First-principles data

DFT-r2SCAN gives ThCu2Ge2 (P4/nmm) an atomic volume of 17.6 Å^3/atom.
DFT-r2SCAN predicts that SnSi4CGe4 (Cm) (+0.8% biaxial strain in the (001) plane) has a distance from Sn to its farthest first-shell neighbor of 2.250 Å and a strain along the (001) plane normal of -0.467 %.
DFT (LDA) gives Au2Cu2InSn (I4mm) a density of states within about 0.2 eV of the Fermi energy of 0.307 states/eV per atom.
DFT-PBE predicts that Dy3FeAlS7 (P6_3) has an atomic volume of 20.0 Å^3/atom.
DFT-PBE gives ZnB2CSi (Pmn2_1) (at 4.5 GPa) a calculated band gap E_g of 0.00 eV.
DFT (LDA) predicts that MoSeTe (P3m1) (remark: doubtful) has a density of states within about 0.2 eV of the Fermi energy of 0.274 states/eV per atom.
DFT-r2SCAN gives ZrGeSi2O8 (P3m1) a ρ of 2.328 g cm⁻³, an average nearest-neighbor distance of 1.673 Å, an a of 5.469 Å, a c-axis lattice parameter of 9.582 Å and an average distance from the Zr site to its 4 nearest neighbors of 1.917 Å.
DFT-HSE06 predicts that K2SnCl6 (P2_1/c) has a calculated band gap E_g of 4.21 eV.
DFT-PBE gives VS (Cmcm) (on the lattice of VSe) a net magnetization of 0.00 μB/atom.
vdW-DF-cx predicts that Pb2InTaO6 (P4/mmm) has an atomic volume of 13.8 Å^3/atom.
PET-OMat-S (machine-learned potential) gives Co3Pd4Ni3 (Cm) a Hill shear modulus of 56.58 GPa, a Young's modulus (Voigt–Reuss–Hill average) of 153.1 GPa, a VRH Poisson's ratio of 0.353, an aggregate compressional wave velocity V_P of 4.965 km/s, a transverse acoustic velocity v_T in polycrystalline form of 2.365 km/s and a Debye temperature from elastic constants of 338.7 K.
DFT-PBEsol gives ordered Ge0.9375Si0.0625 (Pm) (-4.5% uniaxial strain along [010], other dimensions held) (remark: doubtful) an elastic strain energy of 21.04 meV per atom.
TPSS predicts that Mn2PCl (P3m1) (no spin) has a density of states within about 0.2 eV of the Fermi energy of 0.899 states/eV per atom and a mean Fermi velocity ⟨v_F⟩ of 1.853 10⁵ m/s.
Experimentally, Sn (I41/amd) at ambient pressure has a volume of 27.05 Å³/atom (diffraction). optB86b-vdW predicts that Sn (Pm-3m) (at 4 GPa) has an atomic volume of 26.8 Å^3/atom.
MACE-MPA-0 (machine-learned potential) predicts that MnCoPd2 (Pmmm) (-0.5% uniaxial strain along [001]) has an atomic volume of 14.2 Å^3/atom.
PET-OMat-S+D3(BJ) (machine-learned potential) predicts that SiO2 (P6222) (-2% biaxial strain in the (0001) plane) has an elastic strain energy of 4.798 meV per atom and an avg. in-plane stress (+ = tension) of -2.748 GPa.